Simulation summary

With rev-vdW-DF2, we obtain for orthorhombic ordered W0.5Mo0.5Te2 [Pmma, no. 51] a volume per atom of 25 Å³/atom.

With LDA, we obtain for trigonal ordered In0.75Ga0.25P0.5As0.5 [P3m1, no. 156] a computed HOMO-LUMO gap of 0.000 eV.

Calculations on delta′-Ti2N with GGA-PBE yield a DOS near EF (about ±0.4 eV) of 0.472 states/eV per atom.

Calculations on a Cl-on-S substitution (Cl(S)) (site 2 of 3) in monoclinic Cd5ZnS5Se [P2, no. 3] (1 of 10 replaced) with GGA-PBEsol yield a computed largest spacing between adjacent energy levels near the Fermi level of 0.901 eV and a computed HOMO-LUMO gap of 0.000 eV.

Calculations on wurtzite GaP(11-20) [P63mc, no. 186] (d_slab = 5.7 Å) with GGA-PBE yield a computed lowest direct band-gap energy E_dir of 1.507 eV. In the lab, GaP (P63mc) shows a band gap of 2.19 eV (nanostructure, film, 10 K, photoluminescence excitation).

Calculations on an ultrathin sheet of orthorhombic ordered W0.5Mo0.5Se2 [Pmmn, no. 59] (1-layer) with revPBE yield an electron affinity χ of 3.6 eV.

Calculations on a neutral P vacancy (V(P)) (site 2 of 3) in monoclinic ordered GaP0.5As0.5 [Pm, no. 6] (24-atom cell, chemical potentials of the pure elements) with LDA (remark: doubtful: it includes the strain energy of another functional's geometry) yield a formation energy E_f of 3.3 eV.

Calculations on tetragonal AuSn2 [I4/mmm, no. 139] with rev-vdW-DF2 yield an enthalpy of formation of 0.0 eV atom⁻¹. In experiments on AuSn2 (Pbca), the formation enthalpy is -42.61 kJ/mol (solution calorimetry).